1. BaSrSn2Te4 (space group P2/m): PBEsol (remark: without LO-TO splitting) top optical phonon 129 cm⁻¹
2. Ca2 S1 Sb2 Sr2 (space group I4/mmm): r2SCAN (remark: without LO-TO splitting) top optical phonon 409 cm⁻¹
3. Cd1 Hg1 Se1 Te1 (space group Pm), +1.6% uniaxial strain along [001]: N12 (remark: without LO-TO splitting) top optical phonon 161 cm⁻¹
4. Fe1 Ge1 Ir1 Ti1 (space group I-4m2): r2SCAN (remark: without LO-TO splitting) top optical phonon 280 cm⁻¹
5. La3 O1 Y1 (space group Pm-3m), at 1 GPa: LDA (remark: without LO-TO splitting) top optical phonon 321 cm⁻¹
6. H6 Hf1 K2 (space group P-62m), +1.5% biaxial strain in the (0001) plane, other dimensions held: PBEsol (remark: without LO-TO splitting) top optical phonon 1382 cm⁻¹
7. Cl3 Na1 V1 (space group P63/mmc): HSE06 (remark: not the ground state; without LO-TO splitting) top optical phonon 343 cm⁻¹
8. gamma-CuI (space group F-43m), at 1 GPa: PET-OMAD-S (machine-learned potential) (remark: without LO-TO splitting) top optical phonon 152 cm⁻¹ [lab value: CuI (F-43m) at ambient pressure: highest zone-centre phonon = 133 cm⁻¹ (single crystal, 80 K, Raman)]
9. L12 Pd3Sn (space group Pm-3m), +3% biaxial strain in the (110) plane: MACE-MPA-0 (machine-learned potential) (remark: without LO-TO splitting) top optical phonon 186 cm⁻¹
10. lithium zinc nitride (LiZnN) (space group F-43m), +0.5% uniaxial strain along [111]: PBEsol (remark: without LO-TO splitting) top optical phonon 483 cm⁻¹
11. Hf1 Mo1 N6 Zr4 (space group P3m1): PET-MAD-S 1.6 (machine-learned potential) (remark: without LO-TO splitting) top optical phonon 640 cm⁻¹
12. As1 S3 Zn1 (space group C2/m), +1.5% biaxial strain in the (001) plane: rVV10 (remark: without LO-TO splitting) top optical phonon 372 cm⁻¹